DFT results

When α-La$_{3}$Al$_{11}$ is calculated with r2SCAN meta-GGA, the formation energy is -0.4 eV per atom. Experimentally, it has a formation enthalpy of -574 kJ/mol (powder, direct calorimetry).
We ran r2SCAN meta-GGA on Nb$_{3}$B$_{3}$C (Cmcm) and found that its formation energy is -0.8 eV per atom.
We ran r2SCAN meta-GGA on Sr2NdBiO6 (P21/c) and found that its formation energy is -2.6 eV per atom.
We ran HSE06 hybrid DFT on strontium niobium oxide (Sr$_{4}$Nb$_{2}$O$_{9}$) (P2$_{1}$/c) and found that its formation energy is -3.0 eV per atom.
We ran HSEsol on barium aluminum phosphide (Ba$_{3}$Al$_{2}$P$_{4}$) (Pnma) and found that its formation energy is -1.1 eV per atom.
We ran r2SCAN meta-GGA on Ag$_{2}$MnGeTe$_{4}$ (I-42m) and found that its formation energy is -0.2 eV per atom.
We ran r2SCAN+rVV10 on BaAg2SiSe4 (I-42m) and found that its formation energy is -0.9 eV per atom.
We ran PBE0 on barium calcium yttrium oxide (BaCa$_{2}$Y$_{6}$O$_{12}$) (P-6) and found that its formation energy is -3.5 eV per atom.